According to r2SCAN+D4, As3PO2S4 [P-1, No. 2] has a computed smallest valence-to-conduction band separation at the same k-point of 3.00 eV.

At the r²SCAN level, the magnesium scandium chromium selenide Mg2ScCr3Se8 [R-3m, No. 166] shows a cell volume per atom of 22.7 Å³ per atom.

According to r²SCAN, AgCd [Pm-3m] has a crystal density of 9.78 g/cm^3, a formation energy with respect to competing phases of -5 meV atom⁻¹, a cohesive energy of 2.03 eV per atom and a N(EF) of 0.25 per eV per atom.

At the r²SCAN level, the Ba-Zn-Bi compound Ba2ZnBi2 [Ibam, No. 72] shows a cell volume per atom of 38.0 Å³ per atom. Experiment gives it a volume of 36.96 Å³/atom (200 K, diffraction).